First-principles data

| Formula | Space group | experiment | Method | Remark | Atomic volume [Å^3/atom] |
|---|---|---|---|---|---|
| BaZnF4 | Cmc21 | volume 14.79 Å³/atom (10 K, diffraction) | SCAN | - | 14.6 |
| LaIr3 | R-3m | - | rVV10 | - | 19.4 |
| CaAlSiN3 | Cc | - | MS2 | - | 11.7 |
| Sb2O3 | Fd-3m | volume 17.34 Å³/atom (diffraction) | DFT-LDA | - | 15.9 |
| CaZn2P2 | P-3m1 | volume 19.31 Å³/atom (diffraction) | HSE06 hybrid DFT | - | 19.3 |
| ErPt3 | Pm-3m | volume 16.63 Å³/atom (diffraction) | PBE+D3 | - | 16.6 |
| VAu2 | Cmcm | volume 15.93 Å³/atom (diffraction) | PBE0 | - | 17.1 |
| Ti5Ge3 | P63/mcm | volume 16.06 Å³/atom (diffraction) | vdW-DF-cx | - | 15.7 |
| MnPS3 | C2/m | - | revPBE+D3 | D3 may have made this false | 18.7 |
| Zn3In2S6 | P3m1 | volume 22.29 Å³/atom (diffraction) | DFT (PBEsol) | - | 21.1 |
| orthorhombic perovskite ScAlO3 | - | volume 9.30 Å³/atom (293 K, diffraction) | DFT (PBEsol) | - | 9.2 |
| RbOs2O6 | Fd-3m | volume 14.34 Å³/atom (2 K, diffraction) | r2SCAN+D3 | - | 14.3 |
| tetragonal CsAuCl3 perovskite | I4/mmm | volume 30.49 Å³/atom (diffraction) | vdW-DF3-opt2 | - | 29.2 |
| pyrochlore Y2Ti2O7 | - | volume 11.70 Å³/atom (293 K, diffraction) | BLYP | - | 12.2 |
| MnI2 | P-3m1 | - | r2SCANh | - | 35.7 |
| MnAl2O4 spinel | Fd-3m | - | r2SCAN+U, at 300 K with vibrations | - | 10.0 |